At the HSEsol level, a (001)-oriented ordered Mg0.5Zn0.5O surface [I41/amd] (slab thickness = 4.3 Å) shows a calculated Eg^dir of 4.181 eV. Experiment gives Mg0.5Zn0.5O (alloy, P63mc) a band gap of 4.5 eV (film).

According to DFT-PBEsol, a sheet of WSTe [P63mc] (thickness 1 layer) has a calculated Eg^dir of 1.605 eV.

At the HISS level, RbH2OF [Pnma] shows a calculated Eg^dir of 8.416 eV.

At the DFT (LDA) level, a (100)-oriented ordered Hg0.2Zn0.8S0.2Te0.8 surface [Imm2] (slab thickness = 8.5 Å) shows a calculated Eg^dir of 1.753 eV.